Mg3ZnCd2S3Se3 (Cm), -3% uniaxial strain along [010]; PET-MAD-S 1.6 (machine-learned potential); volume 24 A^3/atom
TaPd5 (F-43m); GGA-PBEsol; volume 15 A^3/atom
rock-salt cadmium sulphide; AM05; volume 20 A^3/atom; vs expt.: CdS (F-43m): volume 24.81 Å³/atom (diffraction)
La2NiSi3 (P-6m2); PET-OMat-S (machine-learned potential); volume 21 A^3/atom
Ga5BP6 (Cm); DFT-LDA; volume 18 A^3/atom
In2PAs (P3m1); GFN1-xTB (tight binding); volume 27 A^3/atom
BiFeO3 (R3c), +0.5% biaxial strain in the (0001) plane; GGA-PBEsol (remark: not the ground state); volume 12 A^3/atom; vs expt.: unstrained BiFeO3 (R3c): volume 12.40 Å³/atom (10 K, diffraction)
Zr2HF (P-4m2), at 6 GPa; GGA-PBE; volume 14 A^3/atom
CsCl-type LiAg (Pm-3m); PET-OMAD-S (machine-learned potential); volume 15 A^3/atom; vs expt.: volume 15.90 Å³/atom (diffraction)
hexagonal close-packed palladium; GGA-PBEsol; volume 15 A^3/atom; vs expt.: Pd (Fm-3m): volume 14.75 Å³/atom (diffraction)
Ac2ZnSn (Fm-3m), -1% biaxial strain in the (001) plane; DFT-LDA; volume 30 A^3/atom
TiTa (Cmmm); GGA-PBEsol; volume 17 A^3/atom
tetragonal strontium carbide, +3% uniaxial strain along [110]; GGA-PBE; volume 20 A^3/atom; vs expt.: unstrained SrC2 (I4/mmm): volume 19.09 Å³/atom (diffraction)
CoAg (P-6m2), -3.6% uniaxial strain along [1-100]; SevenNet-0 (machine-learned potential); volume 14 A^3/atom
In2O (Pn-3m); PET-MAD-S 1.6 (machine-learned potential); volume 21 A^3/atom
Hg2TeS (P-4m2); Stillinger-Weber (force field); volume 29 A^3/atom